Calculations on an isolated sheet of GeSb$_2$Se$_2$Te$_2$ with HSE06@PBE (remark: doubtful: the step to a band edge, which was taken from another method's bands, may not hold here) yield a calculated smallest direct gap of 1.109 eV.

With DFT (PBEsol), we obtain for Ruddlesden-Popper TiSr$_2$O$_4$ a calculated smallest direct gap of 2.129 eV.

Calculations on Al$_2$InPAs$_2$ (space group I$\bar{4}$m2) with HSE06@PBE yield a calculated smallest direct gap of 1.989 eV.

Calculations on an isolated sheet of HfSSe with vdW-DF-C09 yield a calculated smallest direct gap of 0.809 eV.

Calculations on wurtzite GaN (space group P6$_3$mc) (fixed AlN cell) with HSE06 hybrid DFT yield a calculated smallest direct gap of 3.881 eV. In the lab, unstrained GaN (2H, P63mc) shows a band gap of 3.4 eV.

Calculations on ordered Zr$_{0.5}$Ti$_{0.5}$O$_2$ (space group Cmmm) ((001)-plane biaxial strain: +2.4%) with DFT-LDA yield a calculated smallest direct gap of 2.235 eV. As measured, unstrained Zr0.5Ti0.5O2 (alloy, Pbcn) has a band gap of 3.65 eV (diffuse reflectance at room temperature).

With HSE06 hybrid DFT, we obtain for TiSnI$_8$ (space group P2) a calculated smallest direct gap of 1.299 eV.

Calculations on MgPbS$_2$ (space group R$\bar{3}$m) with r2SCAN0 yield a calculated smallest direct gap of 2.919 eV.

With HSE06@PBE, we obtain for rhombohedral perovskite GaLaO$_3$ a calculated smallest direct gap of 5.825 eV. As measured, GaLaO3 (orthorhombic perovskite, Pnma) has a band gap of 4.4 eV.

Calculations on Si2N2O (space group Cmc21) (-3% biaxial strain in the (001) plane) with mBJ yield a calculated smallest direct gap of 7.134 eV.

With PBEsol+SOC, we obtain for an isolated sheet of AlScO$_3$ a calculated smallest direct gap of 2.234 eV.

With GW (G0W0@LDA), we obtain for YScAlN3 (space group P3m1) (+2.4% uniaxial strain along [1-100], other dimensions held) a calculated smallest direct gap of 2.425 eV.

Calculations on α-GeTe (space group R3m) ((0001)-plane biaxial strain: -1.6%) with GW (G0W0@PBE) yield a calculated smallest direct gap of 0.468 eV.

With RPBE, we obtain for HfSi2N4 (space group I-42d) (on the lattice of GeSi2N4) a calculated smallest direct gap of 3.181 eV.

With revPBE+D3(BJ), we obtain for Ga2Al3As5 (space group I-4m2) (-0.8% biaxial strain in the (001) plane) a calculated smallest direct gap of 1.367 eV.

With r2SCANh, we obtain for TiSiO4 (space group Cmmm) a calculated smallest direct gap of 2.328 eV.